{"compound": "Co5P3Sr", "space_group": "Cmcm", "method": "DFT (r2SCAN)", "volume [Å^3/atom]": 13.1}
{"compound": "Co3La2Ni7", "space_group": "P6/mmm", "method": "DFT (r2SCAN)", "volume [Å^3/atom]": 14.2}
{"compound": "PSr4Ta", "space_group": "P-3m1", "method": "DFT (r2SCAN)", "volume [Å^3/atom]": 44.1}
{"compound": "Ge3Hf", "space_group": "Pmma", "method": "DFT (r2SCAN)", "volume [Å^3/atom]": 20.9}
{"compound": "zinc titanium nitride", "space_group": "Pmc21", "method": "DFT (r2SCAN)", "volume [Å^3/atom]": 11.9}
{"compound": "Au2InSi3Sn2", "space_group": "P-3m1", "method": "DFT (r2SCAN)", "volume [Å^3/atom]": 22.9}
{"compound": "iron orthosilicate", "space_group": "I-42d", "method": "hybrid DFT (HSE06)", "volume [Å^3/atom]": 11.9, "experimental value": "Fe2SiO4 (Pnma): volume = 10.91 Å³/atom (77 K, diffraction)"}
{"compound": "Al2FeHf6", "space_group": "P-62m", "method": "DFT (r2SCAN)", "volume [Å^3/atom]": 19.5}
{"compound": "Ba4CaGe", "space_group": "R-3m", "method": "DFT (r2SCAN)", "volume [Å^3/atom]": 56.4}
{"compound": "magnesium telluride", "space_group": "Pnnm", "method": "r²SCAN+rVV10", "volume [Å^3/atom]": 33.8, "experimental value": "MgTe (P63mc): volume = 33.00 Å³/atom (diffraction)"}
{"compound": "Al3O6Sc", "space_group": "Pca21", "method": "DFT (r2SCAN)", "volume [Å^3/atom]": 10.1}
{"compound": "Si3Zr", "space_group": "Cmcm", "method": "DFT (r2SCAN)", "volume [Å^3/atom]": 16.6}
{"compound": "GaSiO2", "space_group": "P1", "method": "DFT (r2SCAN)", "volume [Å^3/atom]": 15.6}
{"compound": "C4Mo3Ti", "space_group": "R-3m", "method": "DFT (r2SCAN)", "volume [Å^3/atom]": 10.2}
{"compound": "Ba4CaScRuMoO12", "space_group": "Pmmn", "method": "r²SCAN+U+rVV10", "volume [Å^3/atom]": 14.0}
{"compound": "AuCu8Mn4Ni3", "space_group": "P4mm", "method": "DFT (r2SCAN)", "volume [Å^3/atom]": 12.2}